According to SG4, Co2TaSi2 (I4/mmm) (+1.2% biaxial strain in the (100) plane) has a V/N of 12.6 A^3/atom.
According to PET-MAD-S 1.6 (machine-learned potential), Cd3ZnS2Te2 (Pmm2) has a V/N of 28.3 A^3/atom.
At the r²SCAN level, monoclinic Li3BiO4 (P2/c) shows a V/N of 10.2 A^3/atom.
According to HSE06, KBaAgHfS4 (P-42c) has a V/N of 28.0 A^3/atom.
At the r2SCAN+D3(BJ) level, dehydroxylated pyrophyllite (Al2Si4O11) (P-1) shows a V/N of 12.8 A^3/atom. In the lab, it shows a volume of 13.06 Å³/atom (diffraction).
At the GAM level, orthorhombic Sc3Cu4Si4 (Immm) shows a V/N of 14.4 A^3/atom.
According to GGA-PBEsol, cubic ordered Nb3Al0.5In0.5 (Pm-3) has a V/N of 17.5 A^3/atom.
At the rSCAN level, tetragonal Mg5PdIn (P4/mmm) shows a V/N of 21.0 A^3/atom.
At the r2SCAN+D3(BJ) level, nevskite (bismuth monoselenide) (+0.75% [1-100] uniaxial strain) shows a V/N of 30.0 A^3/atom. As measured, unstrained BiSe (Fm-3m) has a volume of 26.87 Å³/atom (diffraction).
At the PET-MAD-S 1.6 (machine-learned potential) level, tetragonal TaTiNb4Ge4 (P4/m) (ε_biax = +1.5% in the (110) plane) shows a V/N of 16.8 A^3/atom.
According to r2SCAN-L, trigonal Sn4Pb (P-3m1) has a V/N of 28.5 A^3/atom.
At the rev-vdW-DF2 level, trigonal Zr2PtS6 (P-31m) (ε_biax = +2% in the (0001) plane) shows a V/N of 22.2 A^3/atom.
According to HSE06+D3, Br (I4/m) has a V/N of 40.7 A^3/atom. As measured, Br (Cmce) has a volume of 33.99 Å³/atom (250 K, diffraction).
At the SevenNet-l3i5+D3(BJ) (machine-learned potential) level, monoclinic MnPtO4 (C2/m) shows a V/N of 10.9 A^3/atom.
According to HSE06, tetragonal cobalt monoboride (I41/amd) (ε_biax = +1% in the (001) plane) has a V/N of 7.6 A^3/atom. As measured, unstrained CoB (Pnma) has a volume of 7.86 Å³/atom (diffraction).
According to r²SCAN, tetragonal Tl2FeSnTe4 (I-42m) has a V/N of 32.8 A^3/atom.